Simulation summary

Calculations on NaSbTe2 (R-3m) (at the lattice parameters of AgSbTe2) with PBEsol yield a calculated min. direct gap of 0.725 eV. As measured, unstrained NaSbTe2 (alloy, Fm-3m) has a band gap of 0.47 eV.